Computed values

[r2SCAN] Be2Ge3O8 in Pmn21: shear modulus = 148 GPa, Young's modulus = 367 GPa
[r2SCAN] ErGa6 in P4/nbm: energy of formation = -0.32 eV/atom
[r2SCAN] BaGa2Al2 in I4/mmm, (112) surface: work function = 3.47 eV
[r2SCAN+U] CrIr2V3O12 in Imma: energy of formation = -1.89 eV/atom
[r2SCAN] BN in Imm2: shear modulus = 96 GPa, Young's modulus = 242 GPa; vs lab value: BN (phase not stated): Young's modulus 83 GPa (ceramic, hot pressed, about 5% porosity); BN (zincblende, F-43m): shear modulus 410 GPa (ceramic, resonance ultrasound spectroscopy with micromechanics correction)
[HSE06+D3] RbNaSnSbBr in R3m: volume = 32.0 Å³/atom
[r2SCAN] FeCoB2 in Pmc21, (112) face: surface energy = 2.43 J/m2
[r2SCAN+rVV10] GeSiS4 in P-4m2, (112) surface: surface energy = 0.70 J/m2